First-principles data

Cu5Zn4In (space group P4/mmm), -1.6% uniaxial strain along [110]
functional: DFT-HSE06
cell volume per atom: 14 Å³/atom

ScHfCu4Ga2 (space group P4/mmm)
functional: MACE-MPA-0 (machine-learned potential)
cell volume per atom: 15 Å³/atom

Ba₂Pb₄TiO₈ (space group #139)
functional: WC
cell volume per atom: 18 Å³/atom

Pt2Li3 (space group I4/mmm)
functional: OFR2
cell volume per atom: 14 Å³/atom

PtSe₂ (space group #205)
functional: r²SCAN+rVV10
cell volume per atom: 20 Å³/atom
expt.: PtSe2 (P-3m1): volume 20.18 Å³/atom (diffraction)

Ta8Ge (space group I4/mmm)
functional: PET-OMat-S (machine-learned potential)
cell volume per atom: 18 Å³/atom

Co₃Ag₃Sn₂ (space group #115)
functional: DFT-r2SCAN
remark: doubtful
cell volume per atom: 16 Å³/atom

MnNi5Cu6 (space group Immm), at 9 GPa
functional: MACE-MPA-0 (machine-learned potential)
cell volume per atom: 11 Å³/atom

HfTiFe₄ (space group #164)
functional: MACE-MPA-0 (machine-learned potential)
cell volume per atom: 14 Å³/atom

TiAu₆Sn (space group #12), +2.25% biaxial strain parallel to (001)
functional: DFT-r2SCAN
cell volume per atom: 18 Å³/atom

LaRhSiP (space group P4/nmm)
functional: DFT-r2SCAN
cell volume per atom: 20 Å³/atom

Ga₄Al₃P₂As₅ (space group #44)
functional: PET-MAD-S 1.6 (machine-learned potential)
cell volume per atom: 22 Å³/atom